Computed values

Q: What does PBE0 give for silicon at the gallium position (Si_Ga) in InGaAlAs3 (P3m1) (site fraction 1/4) (remark: doubtful)?
A: The calculated largest spacing between adjacent energy levels near the Fermi level is 0.502 eV.

Q: What does r²SCAN+D3(BJ) give for a two-dimensional (2D) nanosheet of orthorhombic Bi2Se3 (layer count 2)?
A: The average nearest-neighbor distance ⟨dNN⟩ is 2.753 angstrom, the thickness excluding van der Waals radii is 11.64 angstrom and the average layer-to-layer distance is 6.185 angstrom.

Task: estimate the GGA-PBE result for tantalum at the tungsten position (Ta_W) (site 2 of 3) in W5Mo (Cmmm) (10% Ta-doped).
Answer: density of states within about 0.4 eV of the Fermi energy 0.461 states/eV per atom

Q: What does r²SCAN give for sulfur at the phosphorus position (S_P) (site 1 of 2) in Ga3PSb2 (P3m1) (site fraction 1/6) (remark: doubtful: it includes the strain energy of another functional's geometry)?
A: The ΔE_sub is 0.03 eV.

Q: What does LDA give for Nb substituting for Mo in MoSiC2 (P63mc) (12.5% Nb)?
A: The a is 3.083 angstrom, the cell length c is 11.01 angstrom, the ⟨d⟩ from the doped site to its 4 NNs is 2.079 angstrom and the per-atom volume change ΔV/V0 is 0.708 %.

When Pd (fcc, Fm-3m) is measured, the mean surface energy is 2.1 J/m².
Task: estimate the GGA-PBEsol result for a (10-10)-oriented dhcp Pd surface (d_slab = 4.7 Å).
Answer: specific surface energy 1.70 J/m2

Q: What does r²SCAN give for NbWO4 (Cmmm)?
A: The ΔHf is -2.35 eV per atom.

Task: estimate the PET-OMat-S+D3(BJ) (machine-learned potential) result for SrSbSe3 (R-3).
Answer: ΔHf -0.78 eV per atom

Q: What does MACE-MPA-0 (machine-learned potential) give for the (001) surface of FeAsS (P21/c) (5.3 Å film)?
A: The specific surface energy is 1.06 J/m2.

Q: What does r²SCAN give for a (11-20)-oriented TiP-type HfP surface (d_slab = 9.1 Å)?
A: The density of states within about 0.2 eV of the Fermi energy is 0.460 states/eV per atom.

In the lab, bulk RbF (rock salt, Fm-3m) shows a band gap of 10.3 eV (mostly low-temperature values).
Q: What does HSE06@PBE give for the (001) surface of rock-salt RbF (Fm-3m) (8.4 Å film)?
A: The calculated direct band gap is 6.856 eV.

Q: What does GGA-PBEsol give for a (11-20)-oriented RuCoCu2 surface (P3m1) (d_slab = 5.1 Å)?
A: The average nearest-neighbor distance ⟨dNN⟩ is 2.402 angstrom, the z_max − z_min of the slab's atomic positions is 3.686 angstrom and the minimum atomic pair distance r_min is 2.340 angstrom.

Q: What does rev-vdW-DF2 give for Ni3Cl5Br (Cm) (remark: doubtful)?
A: The hole eff. mass (directional harmonic avg.) is 1.219 m₀.

Q: What does GGA-PBEsol give for C substituting for N (next to 6 Al) in Sc4Al3N7 (Immm) (14.3% C)?
A: The a is 3.024 angstrom, the cell length b is 4.403 angstrom, the cell length c is 21.48 angstrom, the ⟨d⟩ from the doped site to its 6 NNs is 2.159 angstrom and the per-atom volume change ΔV/V0 is 2.054 %.

Task: estimate the LDA result for a (110)-oriented ordered PbTe0.5S0.5 surface (P4/mmm) (d_slab = 12.6 Å).
Answer: EA 4.14 eV

Task: estimate the LDA result for a (101)-oriented PdPb2 surface (I4/mcm) (d_slab = 9.1 Å).
Answer: density of states within about 0.2 eV of the Fermi energy 0.594 states/eV per atom

Q: What does GGA-PBE give for a neutral tantalum vacancy (V_Ta) in M-YTaO4 (24-atom simulation cell)?
A: The M_tot per cell is 4.998 μB.

Experimentally, ZnGeP2 (I-42d) has a formation enthalpy of -96.7 kJ/mol.
Task: estimate the SCAN result for chalcopyrite ZnGeP2 (remark: doubtful: it includes the strain energy of another functional's geometry).
Answer: ΔHf -0.26 eV per atom

Task: estimate the MS2 result for a (001)-oriented fcc Al surface (d_slab = 8.0 Å) (remark: doubtful).
Answer: density of states within about 0.2 eV of the Fermi energy 0.461 states/eV per atom

Q: What does GGA-PBE give for the (010) surface of Ti2SiTe6 (C2/m) (5.4 Å film)?
A: The density of states within about 0.2 eV of the Fermi energy is 0.895 states/eV per atom.

Q: What does MACE-MPA-0 (machine-learned potential) give for a (111)-oriented CoCu2 surface (Fm-3m) (d_slab = 12.8 Å) (remark: doubtful: the cells may differ in a second way, such as a distortion that only some of them made, so their differences needn't come from the stated change)?
A: The specific surface energy is -1.28 J/m2.

Task: estimate the GGA-PBEsol result for a (110)-oriented IrMn surface (P4/mmm) (d_slab = 3.7 Å).
Answer: vacuum work function 5.14 eV

In experiments on bulk CdS (P63mc), the band gap is 2.42 eV.
Task: estimate the GGA-PBE result for a (10-10)-oriented wurtzite CdS surface (d_slab = 7.2 Å).
Answer: calculated direct band gap 1.669 eV

Task: estimate the GGA-PBEsol result for a neutral oxygen vacancy (V_O) (4-fold site) in orthorhombic perovskite BaPbO3 (vs. pure elements, 30 atoms/cell).
Answer: formation energy 1.63 eV

Task: estimate the MACE-MPA-0 (machine-learned potential) result for a neutral O interstitial in Re2C (P63/mmc) (24-atom cell, C-rich).
Answer: formation energy 2.55 eV

In experiments on MgAl2S4 (Pnma), the band gap is 4.33 eV (single crystal, 13 K, optical absorption).
Task: estimate the r²SCAN result for MgAl2S4 (Pnma).
Answer: calculated largest spacing between adjacent energy levels near the Fermi level 3.520 eV and calculated ε(lowest unoccupied) − ε(highest occupied) 3.520 eV

As measured, bulk ZnSe (wurtzite, P63mc) has a band gap of 2.8 eV (0 K, direct).
Q: What does GGA-PBEsol give for a (10-10)-oriented wurtzite ZnSe surface (P63mc) (d_slab = 7.0 Å)?
A: The calculated band gap is 1.82 eV.

In the lab, CsPbCl3 (Pm-3m) shows a volume of 35.22 Å³/atom (diffraction).
Q: What does PET-MAD-S 1.6 (machine-learned potential) give for CsPbCl3 (Amm2)?
A: The volume is 35.6 Å³ per atom.

Task: estimate the GGA-PBE result for a (10-10)-oriented VSe surface (P63/mmc) (d_slab = 12.7 Å).
Answer: density of states within about 0.2 eV of the Fermi energy 0.998 states/eV per atom, degree of spin polarisation around EF 54.57 % and highest spin moment of any atom 1.837 μB

Task: estimate the GGA-PBE result for a two-dimensional (2D) nanosheet of ordered GaSe0.625S0.375.
Answer: ΔHf -0.62 eV per atom

Measurements on W0.5Mo0.5Se2 (monolayer, P63/mmc) find an optical gap of 1.65 eV (monolayer, 12 K, photoluminescence).
Task: estimate the HSE06@PBE result for a two-dimensional (2D) nanosheet of ordered W0.5Mo0.5Se2 (Pmma) (layer number N = 1) (remark: doubtful: the step to a band edge, which was taken from another method's bands, may not hold here).
Answer: calculated band gap 2.01 eV

Task: estimate the LDA result for a (110)-oriented γ-CuTi-type TiAg surface (d_slab = 4.1 Å).
Answer: specific surface energy 1.88 J/m2